First-principles data

* tetragonal V₂ScYO₈ [I4̄]: PBEsol (remark: without LO-TO splitting) highest optical phonon frequency at Γ 826 cm-1
* Al3N2As [P3m1], on the lattice of Al3N2P: r²SCAN electronic density of states near the Fermi level (within about 0.4 eV) 0.095 states/eV per atom
* lonsdaleite germanium, (112̄0)-plane biaxial strain: -1.2%: optB88-vdW (remark: without LO-TO splitting) highest optical phonon frequency at Γ 277 cm-1 [experiment: unstrained Ge (4-layer polytype, P63/mmc): highest zone-centre phonon = 299 cm⁻¹ (powder, Raman)]
* hexagonal trisodium antimonide, at 8 GPa: PBEsol volume 22.7 A^3/atom [experiment: Na3Sb (P63/mmc) at ambient pressure: volume = 29.48 Å³/atom (diffraction)]
* hexagonal VTaB₄ [P6/mmm]: HSE06 electronic density of states near the Fermi level (within about 0.2 eV) 0.262 states/eV per atom
* hexagonal LuCaNaH₆ [P6̄], (0001)-plane biaxial strain: -1.5%: PBEsol static dielectric constant ε_0 11.0
* Zr2NbAu [P4/mmm]: r²SCAN ab-plane ρ × λ 8.071 10⁻¹⁶ Ω m², ρ × λ parallel to the c axis 10.81 10⁻¹⁶ Ω m²
* double perovskite HoBa₂SbO₆: PBEsol (remark: not the ground state) magnetic moment 0.40 μB per atom
* trigonal Cu₂ScCaSi₂ [P3̄m1]: HSE06 volume 17.8 A^3/atom
* monoclinic Ga₃GeCN₃ [Pm]: r2SCAN+D3(BJ)-ATM static dielectric constant ε_0 10.2
* monoclinic GeCl₄ (tetrachlorogermane) [C2/c], at 3 GPa: rVV10 lowest Γ-point phonon frequency excluding acoustic modes (imaginary reported as negative) 58.75 cm-1
* orthorhombic tridymite (silicon(IV) oxide) [C222₁], ε_[100] = -0.8%, uniaxial: Tersoff (force field) volume 15.6 A^3/atom [experiment: unstrained SiO2 (C2221): volume = 15.08 Å³/atom (diffraction)]